Calculations on the (210) surface of ZrW2 (Fd-3m) with DFT (r2SCAN) yield a work function of 3.75 eV.
Calculations on tetragonal BaSrSc8Os6Sb2 (P4mm, #99) with DFT (r2SCAN) yield a formation energy of -0.65 eV/atom.
Calculations on the monoclinic HfGe11S24(100) surface (P2, #3) with r2SCAN+rVV10 yield a surface energy of 0.62 J/m2.
With hybrid DFT (HSE06), we obtain for monoclinic cesium gallium selenide (CsGaSe3) (P2_1/c, #14) a calculated band gap of 2.73 eV. In the lab, it shows an optical gap of 2.17 eV (at an unstated temperature, by diffuse reflectance, on a powder).
With r2SCAN+rVV10, we obtain for tetragonal strontium nitride (Sr3N8) (P4/mmm, #123) a shear modulus of 15 GPa and a Young's modulus of 40 GPa.
Calculations on triclinic La8Sc8SbAsSe12S8Br2 (P1, #1) with DFT (r2SCAN) yield a bulk modulus of 68 GPa.
With DFT (r2SCAN), we obtain for the orthorhombic B5CN4(102) surface (Pmma, #51) a surface energy of 3.18 J/m2.
Calculations on cubic AgAsO3 (Fd-3m, #227) with DFT (r2SCAN) yield a net magnetic moment of 0.00 μB/atom.
With DFT (r2SCAN), we obtain for half-Heusler ScPdSb (F-43m) a shear modulus of 51 GPa and a Young's modulus of 131 GPa.
Calculations on monoclinic GdSc22CrTe12Se24 (Pm, #6) with r2SCAN+rVV10 yield a formation energy of -1.72 eV/atom.
Calculations on CsSi (P-43n) with hybrid DFT (HSE06) yield a calculated least direct gap of 2.20 eV and a calculated band gap with spin-orbit coupling of 2.20 eV.
With DFT (r2SCAN), we obtain for K2Al2Sb2O9 (P-3c1) a net magnetic moment of 0.00 μB/atom.
With r2SCAN+rVV10, we obtain for rhombohedral KLa2ThSb2Te2 (R-3m, #166) a bulk modulus of 43 GPa.
Calculations on tetragonal Fe2Co4SiAs (P4/mmm, #123) with DFT (r2SCAN) yield a formation energy of -0.22 eV/atom.
Calculations on rhombohedral cadmium tin oxide (CdSn27O42) (R3, #146) with rev-vdW-DF2 yield a volume of 17.2 Å³/atom.
With DFT (r2SCAN), we obtain for the rhombohedral intermetallic La2Ir5Ga2(10-10) surface (R-3m, #166) a surface energy of 1.83 J/m2.
With r2SCAN+U+rVV10, we obtain for a (001)-oriented surface of monoclinic calcium magnesium nickel oxide (CaMg7Ni2O10) (C2/m, #12) (against: Si) a semilocal ionisation energy of 4.49 eV and a semilocal electron affinity of 0.63 eV.
With r2SCAN+rVV10, we obtain for a (101)-oriented surface of tetragonal mercury cadmium fluoride (HgCdF4) (P4/mmm, #123) an ionization energy of 8.17 eV.
With RPBE, we obtain for the (0001) surface of Zr2In2C (P-3m1) (slab: large) an adsorption energy of H by RPBE of 0.31 eV.
With DFT (r2SCAN), we obtain for Mg2NiB6 (Pbam) a calculated band gap of 0.00 eV.
With DFT (r2SCAN), we obtain for monoclinic Li2GaBS4 (Pc, #7) a hole self-trapping energy of 0.10 eV and a depth of the self-trapped hole's level of 1.03 eV.
With r2SCAN+rVV10, we obtain for trigonal intermetallic Ba2Pd (P-3m1, #164) a volume of 45.1 Å³/atom.
Calculations on the (110) surface of Fe3AlSi2 (P4/mmm) (no spin) with DFT (r2SCAN) yield a surface energy of 2.45 J/m2.
Calculations on Ti12Tl5C8 (P-6m2) with DFT (r2SCAN) yield a density of 8.01 g/cm³, an energy above competing phases of 38 meV/atom, a cohesive energy of 5.84 eV/atom and a states at Fermi level of 0.32 per eV per atom.